DFT results

compound; space group; system; functional; remark; result; lab value
As1 Sc5 Te5; C2/m; Lu_{Sc} center (site 3 of 3), 1 in every 20 substituted; PBEsol; -; substitution energy E_sub 0.0 eV; -
Mg1 O7 Si2 Zr1; C2; Cuᵢ⁰ center, 33-atom supercell; LDA+U; -; "net magnetic moment of the simulation cell (spin only) 0.926 μ_B; maximum site-projected spin moment 0.587 μ_B"; -
wilkmanite (Ni3Se4); C2/m; (001) surface, 15.8 Å film; r²SCAN; -; E_vac − E_F 5.4 eV; -
InGa3P3Sb; Pm; Si substituting for In, 1 in 4; r²SCAN; -; "cell length a 7.006 Å; length of lattice vector b 4.047 Å; c lattice constant 6.990 Å; doped-site bond distance d_avg, averaged over the 4 nearest neighbours 2.364 Å; volumetric strain based on volume per atom -1.370 %"; -
Cu4Zr2TeS5; Cm; -; HSE06; -; theoretical energy band gap 0.8 eV; -
NaCl-type lutetium monosulfide; -; -; HSE06; -; density of electronic states g(E) within roughly 0.4 eV on either side of the Fermi level 0.326 states/eV per atom; -
zinc(II) oxide(001) slab; Pnma; slab thickness = 13.0 Å; PBEsol; -; γ_surf 0.6 J/m²; -
Co3 Ga1; Fm-3m; Ir_{Co} center (next to 8 Co), 1 in every 24 substituted; r²SCAN; -; "cell length a 5.696 Å; doped-site bond distance d_avg, averaged over the 8 nearest neighbours 2.518 Å; volumetric strain based on volume per atom 1.429 %"; -
Bi1 O4 Y1(010) slab; C2/c; slab thickness = 16.6 Å; HSE06; -; theoretical energy band gap 2.5 eV; -
wurtzite-derived Mg2SbN3; Cmc21; (110) surface, 10.2 Å film; HISS+SOC; -; ionization potential 6.6 eV; -
Br6 Cs2 Ge1; Fm-3m; -; PET-OMAD-S+D3(BJ) (machine-learned potential); -; formation enthalpy -1.4 eV/atom; -
Heusler Co₂MnGa; Fm-3m; Au_{Mn} center, 1 in every 8 substituted; r²SCAN; -; "density of electronic states g(E) within roughly 0.4 eV on either side of the Fermi level 0.759 states/eV per atom; spin polarization ratio near the Fermi energy -9.55 %; maximum site-projected spin moment 3.126 μ_B"; -
C2 N1 Ta4(11-20) slab; R-3m; slab thickness = 7.8 Å; MACE-MPA-0 (machine-learned potential); -; γ_surf 2.7 J/m²; -
Al2 Fe1 Ta6; P-62m; -; SevenNet-l3i5 (machine-learned potential); -; average volume per atom 17 Å³/atom; -
Sr3Ca3V4O14; Cmmm; -; r²SCAN; -; average volume per atom 12 Å³/atom; -
O1 Sc6 Zr2; C2/m; -; TM; -; density of electronic states g(E) within roughly 0.2 eV on either side of the Fermi level 1.486 states/eV per atom; -
Co1 Ni2 Sn4; C2/m; -; LDA; doubtful: it includes the strain energy of another functional's geometry; formation enthalpy -0.1 eV/atom; -
Mo3 Nb1 Se6 Te2; P3m1; -; HISS; -; density of electronic states g(E) within roughly 0.4 eV on either side of the Fermi level 0.211 states/eV per atom; -
Bi1 La1 O2 Te1; P2₁/m; -; SevenNet-0 (machine-learned potential); -; bulk modulus 59 GPa; -
La5 N1 O2 S4; P-1; Ge_{N} center, 1 in every 4 substituted; r2SCAN+D3(BJ)-ATM; -; "net magnetic moment of the simulation cell (spin only) 1 μ_B; maximum site-projected spin moment 0.369 μ_B"; -
Al1 Y4 Zn1(101) slab; P4/mmm; slab thickness = 10.1 Å; r²SCAN; -; theoretical energy band gap 0.0 eV; -
Ge1 Mg2 N4 Sn1; I-4; -; HSE06; -; average volume per atom 13 Å³/atom; -
K2NiF4-type SRO214; -; -; PBEsol; -; average volume per atom 13 Å³/atom; volume 13.56 Å³/atom (diffraction)
O4 V1 W1; I4₁md; -; PBEsol+DMFT; -; "maximum dynamically screened moment of a d shell in the paramagnetic state 0.433 μ_B; largest equal-time local magnetic moment of any d shell 1.601 μ_B"; -